[HSE] Na2BaMgP2O8 in P-3: theoretical electronic band gap = 6.82 eV
[GGA-PBEsol] InGaS2 in R3m: theoretical electronic band gap = 0.85 eV
[GLLB-SC] ordered MoS0.5Se1.5 in Pmn21, atomically thin sheet, 1-layer slab: theoretical electronic band gap = 2.19 eV
[GGA-PBE] dizirconium silicide in I4/mcm, (100) surface, 13.1 Å thick film: theoretical electronic band gap = 0.00 eV; vs experimental value: bulk Zr2Si (tetragonal, I4/mcm): band gap 0 eV (metallic, no gap)
[HSE06@PBE] AlN in F-43m, (110) surface, 4.6 Å film: theoretical electronic band gap = 2.83 eV; vs experimental value: bulk AlN (zincblende, F-43m): band gap 5.34 eV
[HSE] Sr2TiSnO6 in Fm-3m: theoretical electronic band gap = 4.65 eV
[LAK] Co2Au2In3Al3 in Pm: theoretical electronic band gap = 0.00 eV
[HSE] aluminium oxide in R3m: theoretical electronic band gap = 6.10 eV; vs experimental value: Al2O3 (R-3c): band gap 8.8 eV
[LDA] WMoSi4 in Cmmm, (010) surface, 15.6 Å film: theoretical electronic band gap = 0.00 eV
[r²SCAN] wurtzite gallium antimonide in P63mc, (11-20) surface, 8.6 Å thick film: theoretical electronic band gap = 1.17 eV; vs experimental value: GaSb (P63mc): band gap 0.84 eV (nanostructure, monochromated valence EELS onset)
[PBE+U] MgZnSSe in P3m1: theoretical electronic band gap = 2.06 eV
[HSE06@PBE] antifluorite lithium telluride, (111) surface, 14.9 Å thick film: theoretical electronic band gap = 3.37 eV
[GGA-PBEsol] gallium(III) phosphide, film, in (10-10) orientation,, ca. 10 Å thick, outermost phosphorus exchanged for nitrogen: theoretical electronic band gap = 0.79 eV
[GGA-PBEsol] LuSc2N3 in P-3m1: theoretical electronic band gap = 0.00 eV
[HSE06@PBE] CsSbO2 in C2/c, (001) surface, 9.4 Å thick film: theoretical electronic band gap = 3.49 eV
[rev-vdW-DF2] marcasite-type ruthenium ditelluride in Pnnm, (100) surface, 5.3 Å thick film: theoretical electronic band gap = 0.00 eV; vs experimental value: bulk RuTe2 (phase not stated): band gap 0.25 eV
[PBE+D3(BJ)] FeNbTe3 in P21/m, atomically thin sheet, 2 layers thick: theoretical electronic band gap = 0.00 eV
[HSE] GeSSe in P3m1, atomically thin sheet, 2 layers thick (remark: doubtful: the step to a band edge, which was taken from another method's bands, may not hold here): theoretical electronic band gap = 0.57 eV
[HSE06@PBE] 1T-tin(IV) selenide, atomically thin sheet, 3 layers thick: theoretical electronic band gap = 1.23 eV; vs experimental value: bulk SnSe2 (P-3m1): optical gap 1.21 eV (300 K, piezoreflectance)
[HSE06@PBE] InGaAlAs3 in Cm, (010) surface, 4.2 Å thick film: theoretical electronic band gap = 2.46 eV
[r²SCAN] CaFCl in P63/mmc, (11-20) surface, 7.8 Å thick film: theoretical electronic band gap = 6.12 eV
[WC] lanthanum yttrium oxide, film, in (010) orientation,, roughly 8 angstroms thick, using the ordered phase's crystallographic axes: theoretical electronic band gap = 3.45 eV
[GGA-PBEsol] diiron boride in I4/mcm, (101) surface, 8.0 Å thick film: theoretical electronic band gap = 0.00 eV; vs experimental value: bulk Fe2B (I4/mcm): band gap 0 eV (a metal, no gap)
[HSE] In2Ga2AlSb5 in R3m, (11-20) surface, 6.8 Å thick film: theoretical electronic band gap = 0.64 eV
[vdW-DF-cx] CrTiHfN3 in Imm2, (010) surface, 4.3 Å thick film: theoretical electronic band gap = 0.00 eV
[GGA-PBE] Ru2CuAl in Pmn21: theoretical electronic band gap = 0.00 eV
[HSE06@PBE] InAl2PAs2 in I-4m2: theoretical electronic band gap = 2.02 eV
[HSE06@PBE] Ga3AlN4 in P3m1: theoretical electronic band gap = 3.66 eV; vs experimental value: Al0.25Ga0.75N (alloy): optical gap 4.2 eV (film, nanostructure, 10 K, approximate absorption edge, waveguide layer in GaN quantum dot heterostructure, photoluminescence excitation)
[revPBE] ZrNb2 in Fmmm, (010) surface, 14.8 Å film: theoretical electronic band gap = 0.00 eV
[r2SCAN+D3(BJ)] ordered Hf0.5Zr0.5Cl3 in P-31m (remark: doubtful: the gap is so narrow that the bands may be crossed or inverted): theoretical electronic band gap = 0.11 eV
[RPBE] In2YAlN4 in P3m1: theoretical electronic band gap = 0.89 eV
[RPBE] InGaAsSb in R3m: theoretical electronic band gap = 0.00 eV